Simulation summary

- cubic Laves phase TaCo2: AM05 enthalpy of formation -0.27 eV/atom
- Ba2B6O9(OH)4 (space group P21): HSEsol enthalpy of formation -2.45 eV/atom
- GdRu2 (space group P63/mmc): r2SCAN0 enthalpy of formation -0.35 eV/atom; vs experiment: formation enthalpy -65.1 kJ/mol (powder, direct synthesis calorimetry)
- magnetite (Fe3O4) (space group Fd-3m): PBE+U enthalpy of formation -1.65 eV/atom; vs experiment: formation enthalpy -1118.4 kJ/mol, or -1.6559 eV/atom
- MnP-type chromium arsenide: DFT-PBE enthalpy of formation -0.20 eV/atom
- Ni4B3 (space group Pnma): vdW-DF-cx enthalpy of formation -0.32 eV/atom; vs experiment: formation enthalpy -179.1 kJ/mol (orthorhombic, 298 K)
- NaV2O5 (space group Pmmn): DFT (LDA) enthalpy of formation -2.61 eV/atom
- potassium tetracyanocadmate (space group Fd-3m): DFT-PBE enthalpy of formation -0.06 eV/atom
- cotunnite-type CaH2 (space group Pnma): MACE-MPA-0 (a learned potential that was trained on PBE), at its own relaxed structure and not DFT's enthalpy of formation -0.56 eV/atom; vs experiment: formation enthalpy -186 kJ/mol (298 K, standard heat of formation)
- Ba(IO3)2·H2O (space group C2/c): r2SCAN+rVV10, corrected for spin-orbit coupling enthalpy of formation -1.16 eV/atom; vs experiment: formation enthalpy -316 kcal/mol for Ba(IO3)2(H2O) (298 K)
- CeRh3 (space group Pm-3m): DFT-PBEsol enthalpy of formation -0.59 eV/atom
- CsInCl3 (space group I4/m): DFT-HSE06 enthalpy of formation -1.58 eV/atom
- pseudowollastonite-type strontium metasilicate: optB86b-vdW enthalpy of formation -3.17 eV/atom; vs experiment: formation enthalpy -1633.9 kJ/mol (298 K)
- Heusler Co2TiAl (space group Fm-3m): rVV10 enthalpy of formation -0.63 eV/atom; vs experiment: formation enthalpy -220 kJ/mol (powder, 298 K, high-temperature direct synthesis calorimetry)
- D024 HfPd3 (space group P63/mmc): revTPSS enthalpy of formation -0.90 eV/atom; vs experiment: formation enthalpy -354 kJ/mol
- thallium bismuth telluride (space group R-3m): B3LYP enthalpy of formation -0.34 eV/atom